[PBEsol] beta-AuCd (remark: without LO-TO splitting): maximum zone-center phonon frequency (no LO-TO splitting) = 126 cm^-1
[PBEsol] SnGeSi4 [Imm2] (remark: without LO-TO splitting): maximum zone-center phonon frequency (no LO-TO splitting) = 457 cm^-1
[LDA] SiGe [P-3m1] (remark: without LO-TO splitting): maximum zone-center phonon frequency (no LO-TO splitting) = 492 cm^-1; vs experimental value: Si0.5Ge0.5 (diamond-type random alloy, Fd-3m): highest zone-centre phonon = 490 cm⁻¹ (film, 300 K, Raman scattering)
[MACE-MPA-0 (machine-learned potential)] Mg2ZrO4 [Fd-3m] (remark: without LO-TO splitting): maximum zone-center phonon frequency (no LO-TO splitting) = 689 cm^-1
[PBEsol] BaCl2 [P-62m], -1.5% uniaxial strain along [11-20], other dimensions held (remark: without LO-TO splitting): maximum zone-center phonon frequency (no LO-TO splitting) = 226 cm^-1
[SevenNet-l3i5 (machine-learned potential)] SrGa2TiO6 [R32] (remark: without LO-TO splitting): maximum zone-center phonon frequency (no LO-TO splitting) = 742 cm^-1
[AM05] WZ GaAs, +3.6% axial strain along [0001] at fixed cross-section (remark: without LO-TO splitting): maximum zone-center phonon frequency (no LO-TO splitting) = 258 cm^-1; vs experimental value: GaAs (P63mc): highest zone-centre phonon = 267 cm⁻¹ (nanostructure, Raman scattering at room temperature)
[MACE-MPA-0 (machine-learned potential)] Y2TiO5 [Cmcm] (remark: without LO-TO splitting): maximum zone-center phonon frequency (no LO-TO splitting) = 721 cm^-1
[GFN1-xTB (tight binding)] SnSi11 [C2] (remark: without LO-TO splitting): maximum zone-center phonon frequency (no LO-TO splitting) = 460 cm^-1
[r2SCAN] MnSe [P63/mmc], under 4 GPa pressure (remark: not the ground state; doubtful: it relaxed to a cell whose proportions differ from the given one's by over 8%; without LO-TO splitting): maximum zone-center phonon frequency (no LO-TO splitting) = 254 cm^-1
[PET-OMAD-S (machine-learned potential)] GeSi5 [I-4m2], under 1 GPa pressure (remark: without LO-TO splitting): maximum zone-center phonon frequency (no LO-TO splitting) = 499 cm^-1
[r2SCAN] hexagonal WC, shear strain of +1.2% between the [1-100] and [11-20] directions (remark: without LO-TO splitting): maximum zone-center phonon frequency (no LO-TO splitting) = 622 cm^-1
[PBE] Zn5SSe3Te [Imm2], biaxial ε_∥ = +1.6%, (001) plane (remark: without LO-TO splitting): maximum zone-center phonon frequency (no LO-TO splitting) = 269 cm^-1
[SevenNet-l3i5+D3(BJ) (machine-learned potential)] HfZrI4Cl4 [P2] (remark: without LO-TO splitting): maximum zone-center phonon frequency (no LO-TO splitting) = 354 cm^-1
[MACE-MPA-0 (machine-learned potential)] MgHfTa2O8 [P2] (remark: without LO-TO splitting): maximum zone-center phonon frequency (no LO-TO splitting) = 819 cm^-1
[CHGNet 0.3.0 (machine-learned potential)] HfZr2NbO8 [Pmm2] (remark: without LO-TO splitting): maximum zone-center phonon frequency (no LO-TO splitting) = 577 cm^-1